rhombohedral Na2TaBiO6 (R3) (+1.6% (0001) biaxial strain) was studied in r²SCAN, where its energy difference ΔE with respect to the unstrained lattice equals 4.671 meV atom⁻¹ and its mean in-plane stress σ∥ (positive = tensile) equals 3.882 GPa. Within r²SCAN+D3(BJ), hexagonal LaAuSn (P6_3mc) (+2% (0001) biaxial strain) (remark: doubtful: the average over energy may be far from the value at the Fermi level itself, and can even change the other way) is found to have a mean density of states in a window of roughly ±0.2 eV centred on EF of 0.205 states/eV per atom. cubic Mg6Ga2N (Fm-3m) was studied in HSE, where its mean density of states in a window of roughly ±0.2 eV centred on EF equals 0.343 states/eV per atom. Within PET-OMat-S (machine-learned potential), orthorhombic LaYCo (Immm) (at p = 8 GPa) (remark: without LO-TO splitting) is found to have a top zone-centre optical mode of 204 1/cm. Within HSE, orthorhombic HfTi2O (Cmmm) (remark: doubtful: it includes the strain energy of another functional's geometry) is found to have a ΔHf of -1.5 eV/atom. Within HSE, cubic CoAl2 (Fm-3m) (same cell size and shape as PtAl2) is found to have a theoretical band gap Eg of 0.0 eV. orthorhombic VFeRhPt (Pmmm) was studied in PBEsol+SOC (remark: doubtful), where its magnetization M equals 0.4 μ_B/atom. rhombohedral K2ScTlI6 (R3) was studied in PET-OMat-S (machine-learned potential), where its mean atomic volume equals 47 Å^3/atom. Within GGA-PBEsol, HgZn4S4Se (Imm2) is found to have a bulk modulus B0 of 72 GPa. Within HSE12s, tetragonal CaIr2SiPb (I4mm) (remark: without LO-TO splitting) is found to have a top zone-centre optical mode of 394 1/cm. Within GGA-PBEsol, Zn2CdHgS3Se (Pm) (remark: without LO-TO splitting) is found to have a top zone-centre optical mode of 313 1/cm. ZnPd2Cu (Fm-3m) (+0.8% biaxial strain in the (110) plane) was studied in CHGNet 0.3.0 (machine-learned potential), where its energy difference ΔE with respect to the unstrained lattice equals 0.793 meV atom⁻¹ and its mean in-plane stress σ∥ (positive = tensile) equals 1.095 GPa. Pb2Ge2STe3 (R3m) (+3.6% biaxial strain in the (0001) plane) was studied in GGA-PBEsol (remark: without LO-TO splitting), where its top zone-centre optical mode equals 183 1/cm. Within HSE, tetragonal ScInAl2N4 (P-4m2) (+2.4% (001) biaxial strain) is found to have a theoretical band gap Eg of 3.1 eV. GeSi3C3Sn (R3m) was studied in HSE, where its ΔHf equals 0.4 eV/atom. Sc2SeTe (R-3m) was studied in SOGGA (remark: without LO-TO splitting), where its top zone-centre optical mode equals 264 1/cm. As measured, unstrained AgAlO2 (P63/mmc) has a volume of 11.09 Å³/atom (diffraction). Within r²SCAN, delafossite AgAlO2 (R-3m) (-0.5% biaxial strain in the (0001) plane) is found to have a mean atomic volume of 11 Å^3/atom. tetragonal GdIr2Ga2 (I4/mmm) was studied in HSE, where its mean density of states in a window of roughly ±0.2 eV centred on EF equals 0.387 states/eV per atom, its spin polarisation near the Fermi level equals -12.04 %, its Voigt–Reuss–Hill shear modulus equals 64.91 GPa, its Young's modulus E in the Hill approximation equals 169.2 GPa, its elastic stiffness coefficient c11 equals 232.2 GPa and its elastic stiffness coefficient c12 equals 100.0 GPa. Within GGA-PBEsol, monoclinic Cu2Al2SeSTe2 (C2) is found to have a theoretical band gap Eg of 0.7 eV. orthorhombic Sr2PtO4 (Cmmm) was studied in HSE, where its ΔHf equals -1.9 eV/atom. cubic Rb3InH6 (Fm-3m) (same cell size and shape as Rb3RhH6) was studied in r²SCAN, where its static k value equals 10. Zr2Mo3Al (R-3m) (on the lattice of Zr2V3Al) was studied in GGA-PBEsol (remark: doubtful), where its Drude plasma frequency for light polarized along c equals 3.747 eV and its ρ0 × λ (∥ c) equals 18.01 10⁻¹⁶ Ω m². tetragonal Ru2Ni3Ag (P4/mmm) (same cell size and shape as Fe2Ni3Ag) was studied in vdW-DF-cx, where its mean density of states in a window of roughly ±0.2 eV centred on EF equals 1.254 states/eV per atom. Within HSE, monoclinic CsCl2 (C2/m) is found to have a mean atomic volume of 43 Å^3/atom.